Computed values

Q: What does PET-OMat-S (machine-learned potential) give for In3GaAs2Sb2 (Cm)?
A: The mean atomic volume is 31.4 Å^3/atom.

Task: estimate the GGA-PBEsol result for BiCs3 (#225).
Answer: mean atomic volume 48.6 Å^3/atom

Q: What does EAM (force field) give for CuPd2 (#63) (under 8 GPa)?
A: The mean atomic volume is 13.3 Å^3/atom.

Q: What does PET-MAD-S 1.6 (machine-learned potential) give for AlGa2InP4 (#8)?
A: The mean atomic volume is 21.6 Å^3/atom.

Task: estimate the r²SCAN result for cubic perovskite ZrBaO3.
Answer: mean atomic volume 15.0 Å^3/atom
In the lab, it shows a volume of 14.73 Å³/atom (diffraction).

Task: estimate the GGA-PBEsol result for MnCdSeTe (#160) (treated as non-magnetic).
Answer: mean atomic volume 24.0 Å^3/atom

Task: estimate the GGA-PBEsol result for InSc3N4 (#12) ((001) plane strained biaxially by -0.5%).
Answer: mean atomic volume 11.5 Å^3/atom

Q: What does LAK give for BiCsF4 (#166)?
A: The mean atomic volume is 19.9 Å^3/atom.